DFT results

Compound & Symmetry & System & Functional & Remark & Volume [Å³ per atom] & measured \\
\hline
ScSbSe2Te & R3m & - & r2SCAN+rVV10 & - & 27.3 & - \\
tetragonal Sr$_{2}$Fe$_{2}$OS$_{2}$F$_{2}$ & I4/mmm & (101)-layered antiferromagnetic order & PBE & - & 16.3 & Sr2Fe2OS2F2 (I4/mmm): volume = 16.32 Å³/atom (293 K, diffraction) \\
MoReS2Se2 & Cm & +1% biaxial strain in the (100) plane & PBE+D3(BJ) & - & 18.5 & - \\
CuAu-I ordered GaInAs$_{2}$ & P$\bar{4}$m2 & at 1.5 GPa & LDA & - & 24.3 & - \\
trigonal Ga$_{4}$Al$_{2}$N$_{5}$P & P3m1 & under biaxial strain of +1.2% in the (0001) plane & PET-OMAD-S (machine-learned potential) & - & 12.4 & - \\
monoclinic Ti$_{2}$WNiSi$_{4}$ & Pm & under biaxial strain of -2.4% in the (001) plane & PBEsol & - & 13.5 & - \\
WO2 & Fm-3m & at 6 GPa & WC & - & 9.6 & WO2 (P21/c) at ambient pressure: volume = 11.09 Å³/atom (diffraction) \\
monoclinic Ge$_{3}$Si$_{3}$N$_{8}$ & Pm & - & PBEsol & - & 11.4 & - \\
CsCl-type RhAl & - & - & PBE & - & 13.5 & - \\
trigonal LiAgB$_{2}$C$_{2}$ & P$\bar{3}$m1 & - & SevenNet-l3i5 (machine-learned potential) & doubtful: it relaxed to a cell whose proportions differ from the given one's by over 8% & 9.2 & - \\
orthorhombic Mg$_{2}$Cd$_{2}$S$_{3}$Se & Cmmm & under biaxial strain of -2% in the (010) plane & PBE & - & 19.7 & - \\
tetragonal GaTaO$_{4}$ & I4$_{1}$/amd & - & PET-OMAD-S (machine-learned potential) & - & 11.0 & - \\
rhombohedral MnS & R$\bar{3}$m & - & PBEsol+U & - & 17.7 & MnS (F-43m): volume = 21.95 Å³/atom (diffraction) \\
cubic InB$_{3}$P$_{4}$ & P$\bar{4}$3m & - & PBE & - & 15.0 & - \\
tetragonal Zn$_{3}$SSe$_{2}$ & I$\bar{4}$m2 & - & MACE-MPA-0 (machine-learned potential) & - & 22.5 & - \\
TaPtS4 & P2/m & at 2 GPa & PBE+D3(BJ) & - & 18.3 & - \\